First-principles data

formula & space group & case & method & remark & result & lab value \\
\hline
Ge3C & P3m1 & - & PW91 & - & V/N 19.4 Å³/atom & - \\
HfOsSi & P-62m & ε = +2.4% along [11-20], all other strain components zero & r²SCAN & doubtful: the average over energy may be far from the value at the Fermi level itself, and can even change the other way & density of electronic states g(E) within roughly 0.2 eV on either side of the Fermi level 0.413 states/eV per atom & - \\
cubic NaBH4 & F-43m & - & GW (G0W0@PBEsol) & - & computed energy band gap 9.15 eV & - \\
Mn2AuZn & P4/mmm & - & MACE-MPA-0 (machine-learned potential) & - & elastic modulus C11 107.9 GPa; elastic modulus C12 113.9 GPa; elastic modulus C13 100.5 GPa; elastic modulus C33 145.5 GPa; elastic modulus C44 75.98 GPa; Γ-point frequency of the computational cell's topmost phonon branch 208.8 cm-1 & - \\
ordered Mg0.5Hg0.5Se & R3m & - & MACE-MPA-0 (machine-learned potential) & without LO-TO splitting & highest-frequency Γ mode without LO–TO splitting 262 cm-1 & - \\
chalcopyrite ZnSnP2 & - & - & GGA-PBEsol & without LO-TO splitting & highest-frequency Γ mode without LO–TO splitting 350 cm-1 & - \\
tetragonal CrB & - & - & r²SCAN & - & V/N 8.2 Å³/atom & CrB (Cmcm): volume = 8.50 Å³/atom (diffraction) \\
MnBiS2Cl & C2/m & - & GGA-PBEsol & - & lattice parameter a 12.25 Å; b-axis length 3.834 Å; cell length c 9.183 Å; density 5.598 g/cm3; ⟨dNN⟩ 2.540 Å; ∠(a, c) of the conventional cell 90.07 degrees & - \\